DFT results

formula  space group  system  expt.  theory  remark  result
SrSc2O4  Fd-3m  Cd_{Sc} center, 1 in 8  -  hybrid DFT (HSE06)  -  calculated largest energy gap near the Fermi level 4.163 eV; net spin magnetic moment per cell 1 μB; largest local spin magnetic moment μ_spin 0.174 μB
Na2Ca2C3O9  Amm2  Cl substituting for O (site 3 of 4), 5.56% Cl  undoped Na2Ca2C3O9 (Amm2): optical gap 6.05 eV (powder, UV cutoff edge in diffuse reflectance)  hybrid DFT (HSE06)  -  calculated largest energy gap near the Fermi level 3.248 eV; calculated E_gap (HOMO-LUMO) 3.248 eV; net spin magnetic moment per cell 1 μB; largest local spin magnetic moment μ_spin 0.214 μB
AgAlSiTe4  I-4  -  -  hybrid DFT (HSE06)  -  calculated largest energy gap near the Fermi level 1.950 eV; calculated E_gap (HOMO-LUMO) 1.950 eV
triclinic CuWO4  P-1  Bi substituting for W, 1 in 4  CuWO4 (P-1): optical gap 2.3 eV (from a fit that assumes an indirect gap, at room temperature, by optical absorption, on a single crystal)  DFT (r2SCAN)  not the ground state  calculated largest energy gap near the Fermi level 0.575 eV; calculated E_gap (HOMO-LUMO) 0.000 eV
Ba2Bi2O2Se3  C2/m  -  -  hybrid DFT (HSE06)  -  calculated largest energy gap near the Fermi level 1.923 eV; calculated E_gap (HOMO-LUMO) 1.923 eV
Pb7SnSe8  P-1  V_{Pb}^{0} center (site 3 of 4), 32-atom cell  -  OFR2  -  calculated largest energy gap near the Fermi level 0.374 eV; calculated E_gap (HOMO-LUMO) 0.374 eV
Cd6HgS6Se  R3m  -  -  hybrid DFT (HSE06)  -  calculated largest energy gap near the Fermi level 1.366 eV; calculated E_gap (HOMO-LUMO) 1.366 eV
SnSi2Ge3  P21  Al_{Sn} center, 1 in 4  -  hybrid DFT (HSE06)  -  calculated largest energy gap near the Fermi level 0.885 eV; calculated E_gap (HOMO-LUMO) 0.000 eV
In2TeS  -  P_{S} center in a sheet, 1 in 9  -  DFT (r2SCAN)  -  calculated largest energy gap near the Fermi level 0.821 eV; calculated E_gap (HOMO-LUMO) 0.377 eV
YC3O6H3  R3m  neutral C vacancy, 26-atom cell  -  HISS  -  calculated largest energy gap near the Fermi level 4.141 eV; calculated E_gap (HOMO-LUMO) 4.141 eV; net spin magnetic moment per cell 2 μB; largest local spin magnetic moment μ_spin 1.286 μB
Ga3Al3PAs5  P1  -  -  hybrid DFT (HSE06)  -  calculated largest energy gap near the Fermi level 2.025 eV; calculated E_gap (HOMO-LUMO) 2.025 eV
beta-Ga2Se3  -  In_{Ga} center (site 2 of 2), 1 in 12  undoped Ga2Se3 (β, Cc): band gap 1.98 eV (300 K, electrical)  CAM-B3LYP  -  calculated largest energy gap near the Fermi level 4.572 eV; calculated E_gap (HOMO-LUMO) 4.572 eV
In2Si2O7  C2/m  Ge_{In} center, 1 in 6  -  HISS  -  calculated largest energy gap near the Fermi level 3.088 eV; calculated E_gap (HOMO-LUMO) 1.814 eV; net spin magnetic moment per cell 1 μB; largest local spin magnetic moment μ_spin 0.293 μB
InAl2NP2  I-4m2  -  -  DFT (r2SCAN)  -  calculated largest energy gap near the Fermi level 0.666 eV; calculated E_gap (HOMO-LUMO) 0.666 eV
MgAc2O4  I4/mmm  V_{Mg}^{0} center, 35-atom cell  -  DFT (r2SCAN)  -  calculated largest energy gap near the Fermi level 2.726 eV; calculated E_gap (HOMO-LUMO) 0.000 eV
SrCuCrS3  P21/m  F_{S} center (next to 3 Cr), 16.7% F  -  HISS  -  calculated largest energy gap near the Fermi level 1.463 eV; calculated E_gap (HOMO-LUMO) 1.463 eV; net spin magnetic moment per cell 7 μB; largest local spin magnetic moment μ_spin 3.530 μB